Calculated properties

V$_{2}$O$_{5}$ [P4/n], temperature: 300 / r2SCAN+U+rVV10 / lattice thermal conductivity along the most conductive direction at 300 K (BTE, r2SCAN+U) 6.23 W/(m·K) / r2SCAN+U BTE mean phonon thermal conductivity at 300 K neglecting phonon-isotope scattering 4.91 W/(m·K) / 4-phonon to total scattering rate ratio τ$_{4ph}$⁻¹/τ$_{tot}$⁻¹ for heat-carrying modes (phonon BTE, r2SCAN+U, 300 K) 10.1 % / mean free path at which the normalized cumulative κ$_{ph}$ reaches 0.5 at 300 K in r²SCAN+U BTE calculations 18.5 nm / a-axis lattice thermal conductivity κ$_{lat}$ at 300 K (r2SCAN+U, phonon BTE) 6.23 W/(m·K) / lattice thermal conductivity along the b axis at 300 K (BTE, r2SCAN+U) 6.23 W/(m·K) [experimental value: V2O5 (Pmmn): thermal conductivity = 4.4 W/(m K) (298 K)]
Y$_{3}$InCN(10$\bar{1}$1) surface [P6$_{3}$mc] / r2SCAN / surface energy 1.16 J/m2
B$_{6}$O$_{7}$N$_{5}$H$_{11}$ [P2$_{1}$], gap: HSE06, wavelength: 589, thickness: 500 / r2SCAN with independent particles and HSE06's gap, at long wavelengths / static refractive index in the independent-particle approximation 1.59 / static birefringence Δn (IPA) 0.207
CaTaNbO$_{4}$ [Pma2], temperature: 300 / Boltzmann equation in r2SCAN / isotropic average of the lattice thermal conductivity tensor at 300 K (Boltzmann transport, r2SCAN meta-GGA) 24.03 W/(m·K) / lowest directional κ$_{L}$ at 300 K (r2SCAN) 7.56 W/(m·K) / r2SCAN anisotropy ratio (max/min) of the lattice thermal conductivity κ$_{L}$ at 300 K 4.4 / mean relative phonon linewidth at 300 K (r2SCAN) 0.5 % / wave-like tunneling fraction of the lattice thermal conductivity at 300 K from the Boltzmann transport equation with r2SCAN 1.44 %
La$_{5}$Sb$_{3}$ [P6$_{3}$/mcm] / r2SCAN / average volume per atom 33.2 Å3/atom
paraelectric LiNbO$_{3}$ / HSE06 / calculated E$_{g}$ (direct) 4.11 eV / calculated fundamental gap including spin–orbit effects 3.98 eV / density 4.67 g/cc / energy relative to competing phases 32 meV/atom [experimental value: LiNbO3 (R3c): smallest direct gap = 4.12 eV (optical absorption), density = 4644 kg/m³, or 4.644 g/cm³ (single crystal, 277 K); LiNbO3 (trigonal, R3c): band gap = 4.0 eV]
TlLa6Te8 [Fm-3m], (100) surface / r2SCAN+rVV10 / surface energy 0.51 J/m2
Ti$_{2}$InN [P4/nmm] / r2SCAN, from the Fermi surface / mean intraband plasma frequency 2.21 eV
Na$_{4}$Li(CN$_{2}$)$_{2}$(N$_{3}$) [I4/mmm] / r2SCAN, of the electrons alone, at long wavelengths / Δn 0.030 / index of refraction 1.668
CuPtO$_{2}$ [Pmna], temperature: 300 / r2SCAN+U / 4-phonon to total scattering rate ratio τ$_{4ph}$⁻¹/τ$_{tot}$⁻¹ for heat-carrying modes (phonon BTE, r2SCAN+U, 300 K) 14.3 % / mean free path at which the normalized cumulative κ$_{ph}$ reaches 0.5 at 300 K in r²SCAN+U BTE calculations 193.4 nm / enhancement of lattice thermal conductivity by isotopic purification at 300 K (r2SCAN+U) 2.3 %
SrPb$_{2}$SeS$_{2}$ [Immm] / G0W0 with spin-orbit coupling / calculated band gap 1.74 eV
Al4GeSe3S [P1] / r2SCAN+rVV10 / heat of formation -0.82 eV atom⁻¹